DFT results

Formula & Space group & Case & Functional & Atomic volume [A^3/atom] & lab value \\
\hline
Pt$_3$In & I4/mmm, tetragonal & - & LDA & 15.8 & Pt3In (Pm-3m): volume = 15.86 Å³/atom (diffraction) \\
CrPd2O6 & C2/m & spins alternating (001) planes & rev-vdW-DF2 & 11.5 & - \\